DFT results

[r²SCAN] ordered K2.5Li2.5Sb (space group No. 156): volume = 40.2 Å^3/atom
[HSE06] PbBaF4 (space group No. 166): volume = 18.7 Å^3/atom
[r2SCAN+U] fluorite-type magnesium fluoride: volume = 9.9 Å^3/atom [measured: MgF2 (P42/mnm): volume = 10.73 Å³/atom (diffraction)]